First-principles data

Compound  Symmetry  System  measured  Functional  Remark  Result
NiGaO₃  -  (001) thin film, about 9 Å thick ({0001} on the underlying hexagonal axes), with Al for the outermost Ga  -  HSE06  -  ionization energy 7.52 eV
trigonal IrPd₂Te₆  P3̄1m  (101̄0) surface, 12.3 Å film  -  r2SCAN  -  density of states within about 0.2 eV of the Fermi level 0.538 states/eV per atom
monoclinic Ca₄Ag₂BiSbS₈  C2/m  -  -  TM  doubtful: it includes the strain energy of another functional's geometry  formation energy -1.19 eV/atom
Cr3Si-type Nb₃Pt  -  aluminum replacing niobium, 1 in 24  -  HSE06  -  density of states within about 0.4 eV of the Fermi level 0.720 states/eV per atom
hexagonal Sc₅Si₃  P6₃/mcm  -  -  AM05+U  -  density of states within about 0.4 eV of the Fermi level 0.703 states/eV per atom
orthorhombic In₃GaAl₃P₇  Imm2  hafnium replacing indium (site 1 of 3), 1 in 6  -  PBEsol  doubtful  net spin moment of the cell 0.167 μB; largest spin moment on one atom 0.055 μB
monoclinic Y₂Sc₂GeBiTe₂  P2/m  -  -  r2SCAN  -  volume 27.3 Å³/atom
rhombohedral Ti₂ZrMoC₄  R3m  (112̄0) surface, 6.2 Å film  -  r2SCAN  -  surface energy 3.13 J/m2
tetragonal MgLaIrSi₂  I4̄m2  -  -  HSE06  doubtful: it includes the strain energy of another functional's geometry  formation energy -0.81 eV/atom
orthorhombic LaAl  Cmcm  -  -  HSE06  -  bulk modulus 55 GPa
FeZn2Al6  P31m  Li substituting for Zn, 1 in 12  -  r2SCAN+SOC  -  density of states within about 0.4 eV of the Fermi level 0.395 states/eV per atom
wurtzite ZnTe  -  iron replacing zinc, 12.5% Fe  -  r2SCAN  -  net spin moment of the cell 4 μB; largest spin moment on one atom 3.452 μB
orthorhombic Ta₁₄MoW  Cmmm  -  -  r2SCAN  -  volume 17.8 Å³/atom
trigonal Al₂AsSb  P3m1  (112̄0) surface, 10.4 Å film  -  HSE06  -  calculated band gap 1.68 eV
tetragonal Y₅AsSb₄  I4/mmm  (110) surface, 12.1 Å film  -  vdW-DF3-opt1  -  density of states within about 0.2 eV of the Fermi level 0.124 states/eV per atom
orthorhombic Ti₅In  Cmmm  (100) surface, 8.2 Å film  -  HSE06  -  work function 4.01 eV
tetragonal UBiTe  P4/nmm  (100) surface, 4.3 Å film  -  r2SCAN  -  net magnetic moment 0.99 μB/atom
TaPd  P4/nmm  Lu substituting for Pd, 1 in 16  -  r2SCAN  -  density of states within about 0.4 eV of the Fermi level 0.664 states/eV per atom
rhombohedral In₇Te₁₀  R32  lead replacing indium (site 1 of 3), 1 in 14  -  r2SCAN+rVV10  -  net spin moment of the cell 1 μB; largest spin moment on one atom 0.106 μB
rhombohedral Nb₂O₃  R3̄  (101̄1) surface, 12.5 Å film  -  vdW-DF3-opt2  -  electron affinity 4.33 eV
tetragonal Ta₅Fe  P4/mmm  (110) surface, 6.7 Å film  -  PBEsol  -  work function 4.70 eV
cubic RuSn  Pm3̄m  (110) surface, 4.5 Å film  -  r2SCAN  -  surface energy 1.30 J/m2
rhombohedral MoSSe  R3m  freestanding sheet, 1 layer  MoSSe (P3m1): optical gap = 1.68 eV (film, 1 layer, photoluminescence)  HISS  -  calculated band gap 2.20 eV
tetragonal TiCoNiAl₅  I4mm  -  -  rMS-RPBEl  -  density of states within about 0.4 eV of the Fermi level 0.405 states/eV per atom
monoclinic W₂Mo₂P₅As₃  Cm  neutral phosphorus vacancy (next to 2 Mo, 1 P and 2 W), 36-atom cell, from the pure elements  -  PET-OMat-S (machine-learned potential)  -  formation energy 3.02 eV
hexagonal Ni₂PTe₂  P6₃/mmc  -  -  rVV10  -  lowest optical phonon at the zone centre (negative if imaginary) 11.41 cm⁻¹
cubic SrCa₇  Fm3̄m  zirconium replacing strontium, 1 in 4  -  PBEsol  -  substitution energy 1.66 eV
hexagonal La₃Pt₂In₃  P6̄2m  (101̄0) surface, 13.5 Å film  -  r2SCAN  -  work function 2.82 eV
rhombohedral BaSrNCl  R3m  (112̄0) surface, 15.7 Å film  -  HSE06  -  mean distance to the nearest neighbour 2.633 Å; distance between the film's outermost nuclei 14.41 Å; shortest distance between two atoms 2.386 Å
rhombohedral Na₃CaTa₄N₈  R3̄m  -  -  r2SCAN  -  formation energy -1.23 eV/atom
rhombohedral IrCo  R3̄m  -  -  HSE06  -  density of states within about 0.2 eV of the Fermi level 0.696 states/eV per atom; spin polarisation near the Fermi level -22.44 %; largest spin moment on one atom 2.171 μB
NiAs-type SnCu  -  palladium replacing tin, 6.25% Pd  -  r2SCAN-L  -  density of states within about 0.4 eV of the Fermi level 0.354 states/eV per atom